Computed values

DFT (PBEsol) predicts that Cs2CuInCl6 in Fm-3m has an a of 10.10 Å, a ρ_calc of 4.233 g/cc and an avg. NN distance rNN of 2.709 Å.
r2SCAN meta-GGA gives Cu2AgSn in Fm-3m (+2.25% (001) biaxial strain) a mean atomic volume of 16 Å3/atom.
PBE+SOC gives RuWCN in P-6m2 (at 12 gigapascals) a theoretical bandgap of 0.0 eV.
PET-OMat-S (machine-learned potential) gives coesite (SiO2) (+1.5% (001) biaxial strain) a mean atomic volume of 12 Å3/atom. Experimentally, unstrained SiO2 (C2/c) has a volume of 11.38 Å³/atom (diffraction).
SevenNet-0 (machine-learned potential) gives half-Heusler MnPtSn in F-43m (+2% (111) biaxial strain) a strain energy of 5.353 meV atom⁻¹ and a ⟨σ∥⟩ (tension positive) of 2.178 GPa.
DFT (PBEsol) gives InAlSb2 in P3m1 an a of 4.483 Å, a c-axis lattice parameter of 21.98 Å, a ρ_calc of 5.017 g/cc and an avg. NN distance rNN of 2.714 Å.
r2SCAN meta-GGA predicts that Li2La2Ti3O10 in I4/mmm (+1.5% (110) biaxial strain) has a CBM effective mass of 0.62 m0.
DFT (PBEsol) gives ZnScAlO4 in Imma an incompressibility of 175 GPa.